GGA-PBEsol run on AlInN₅Sc₃ (R3m), biaxial ε_∥ = +3%, (0001) plane finished: lattice strain Δd/d_0 of the (0001) planes = -1.359 %
AM05 run on F₂Pb (Fm3̄m) finished: atomic volume = 17.4 Å³ per atom; vs observed: volume = 17.46 Å³/atom (diffraction)
GFN1-xTB (tight binding) run on Ge₂Si₂Sn (Cm) (remark: without LO-TO splitting) finished: top zone-centre optical mode = 433 cm⁻¹
MACE-MPA-0 (machine-learned potential) run on AlGaSb₂ (P3m1) finished: atomic volume = 29.8 Å³ per atom
Stillinger-Weber (force field) run on Cd₅S₄Se (Imm2), uniaxial strain ∥ [001]: +2.4% finished: atomic volume = 25.7 Å³ per atom
PET-OMAD-S+D3(BJ) (machine-learned potential) run on MoS₄W (P6̄m2) finished: atomic volume = 16.4 Å³ per atom
GGA-PBEsol run on Ni4AgCuIn2 (Pm) finished: E_form = -0.03 eV per atom
GGA-PBEsol run on SnSi3 (R3m) finished: E_form = 0.13 eV per atom